Simulation summary

Formula; Symmetry; System; Theory; Remark; Result; expt.
Ga5Al3P2As6; Pm; Si substituting for Ga (site 5 of 5), 1 in 10; DFT (r2SCAN); -; "cell length a 6.845 Å; unit-cell parameter b 4.006 Å; c-axis lattice parameter 13.10 Å; average of the 4 shortest interatomic distances from the doping site 2.367 Å; relative change in mean atomic volume -0.342 %"; -
A15 niobium-tin; -; Na_Nb defect, 1 in every 24 substituted; DFT (r2SCAN); -; "cell length a 5.316 Å; average of the 14 shortest interatomic distances from the doping site 3.152 Å; relative change in mean atomic volume 0.650 %"; -
BaRhSbO6; P312; S substituting for O, 5.56% S; DFT (r2SCAN); -; "cell length a 5.318 Å; c-axis lattice parameter 5.820 Å; average of the 2 shortest interatomic distances from the doping site 2.352 Å; relative change in mean atomic volume 2.566 %"; -
SnNiPtSc; F-43m, #216; -; DFT (PBEsol); -; cell length a 6.373 Å; -
cubic boron arsenide; -; zinc replacing boron, 1 in 16; DFT (r2SCAN); -; "cell length a 4.837 Å; average of the 4 shortest interatomic distances from the doping site 2.288 Å; relative change in mean atomic volume 3.170 %"; -
Ta2MgN4; Cmcm, #63; C_N defect (next to 2 Mg and 2 Ta), 1 in every 24 substituted; DFT (r2SCAN); -; "cell length a 3.012 Å; unit-cell parameter b 9.916 Å; c-axis lattice parameter 10.49 Å; average of the 4 shortest interatomic distances from the doping site 2.151 Å; relative change in mean atomic volume 0.778 %"; -
VHfS2Se2; -; 2D form; DFT (r2SCAN); -; "cell length a 3.539 Å; unit-cell parameter b 6.112 Å; mean nearest-neighbour distance 2.480 Å; thickness d from the bottommost to the topmost atom 3.255 Å; average distance from Se to its 3 nearest neighbors 2.610 Å"; -
wolframite-type nickel molybdate; -; Si_Mo defect, 1 in every 4 substituted; DFT (r2SCAN); not the ground state; "cell length a 4.457 Å; unit-cell parameter b 5.496 Å; c-axis lattice parameter 4.825 Å; average of the 6 shortest interatomic distances from the doping site 1.834 Å; relative change in mean atomic volume -6.085 %"; -
ZrTiV2Si8; P1; -; DFT (r2SCAN); -; "cell length a 3.518 Å; unit-cell parameter b 7.103 Å; c-axis lattice parameter 7.887 Å"; -
Mg2Pd3Cu3; Pmmm; Li substituting for Cu (next to 4 Cu, 4 Mg and 4 Pd), 1 in 12; DFT (r2SCAN); -; "cell length a 3.928 Å; unit-cell parameter b 4.019 Å; c-axis lattice parameter 7.108 Å; average of the 12 shortest interatomic distances from the doping site 2.742 Å; relative change in mean atomic volume 0.648 %"; -
Zn3HgCd3S7; R3m, #160; -; DFT (r2SCAN); -; "cell length a 3.994 Å; c-axis lattice parameter 69.58 Å"; -
orthorhombic chromium monoboride; -; -; DFT (r2SCAN); -; "cell length a 2.906 Å; unit-cell parameter b 7.803 Å; c-axis lattice parameter 2.902 Å; mass density 6.339 g/cc; mean nearest-neighbour distance 1.959 Å; average distance from Cr to its 7 nearest neighbors 2.177 Å"; a = 2.969, b = 7.858, c = 2.932 Å (diffraction, on the paper's own axes), density = 6.14 g/cm³
Ca2IrPt3Al4; C222; Ga substituting for Al (site 1 of 3), 1 in 12; DFT (r2SCAN); -; "cell length a 5.992 Å; unit-cell parameter b 5.995 Å; c-axis lattice parameter 10.25 Å; average of the 4 shortest interatomic distances from the doping site 2.541 Å; relative change in mean atomic volume 0.048 %"; -
Be2SnSiAs4; I-4; -; DFT (r2SCAN); -; "cell length a 5.475 Å; c-axis lattice parameter 10.97 Å"; -
Ni5Co6Fe; Immm, #71; -; DFT (PBEsol); -; "cell length a 3.451 Å; unit-cell parameter b 7.040 Å; c-axis lattice parameter 10.34 Å; mass density 9.293 g/cc; mean nearest-neighbour distance 2.436 Å; minimum interatomic distance 2.430 Å"; -
VMnInF6; P312, #149; -; DFT (r2SCAN); -; "cell length a 5.489 Å; c-axis lattice parameter 5.725 Å"; -
Ge7SSe5Te; Cm, #8; Cl_Se defect (site 4 of 5), 1 in every 15 substituted; DFT (PBEsol); -; "cell length a 6.760 Å; unit-cell parameter b 3.969 Å; c-axis lattice parameter 23.09 Å; average of the 6 shortest interatomic distances from the doping site 2.917 Å; relative change in mean atomic volume 0.035 %"; -
RuTiBa2O6; Cmmm, #65; Cs_Ba defect, 1 in every 6 substituted; DFT (r2SCAN); -; "cell length a 5.670 Å; unit-cell parameter b 5.674 Å; c-axis lattice parameter 8.007 Å; average of the 12 shortest interatomic distances from the doping site 2.896 Å; relative change in mean atomic volume 0.564 %"; -
SnZnTi2; P4/mmm, #123; Pb_Sn defect, 1 in every 8 substituted; DFT (r2SCAN); -; "cell length a 4.060 Å; c-axis lattice parameter 4.157 Å; average of the 12 shortest interatomic distances from the doping site 2.924 Å; relative change in mean atomic volume 0.497 %"; -
HgP2; Pna21, #33; -; hybrid DFT (HSE06); -; "cell length a 9.858 Å; unit-cell parameter b 5.433 Å; c-axis lattice parameter 5.161 Å"; -
Mn2AsSb; P-6m2; Bi substituting for Sb, 16.7% Bi; DFT (PBEsol); -; "cell length a 3.741 Å; c-axis lattice parameter 5.616 Å; average of the 6 shortest interatomic distances from the doping site 2.716 Å; relative change in mean atomic volume 1.197 %"; -
Al4Ga3MgCa2; P-4m2, #115; -; DFT (r2SCAN); -; "cell length a 4.282 Å; c-axis lattice parameter 11.25 Å"; -
ordered Y3In0.75Al0.25; P4/mmm, #123; -; DFT (r2SCAN); -; "cell length a 4.841 Å; c-axis lattice parameter 19.39 Å"; -
Y8SiAs4S3; R-3m; -; DFT (r2SCAN); -; "cell length a 8.108 Å; c-axis lattice parameter 19.81 Å"; -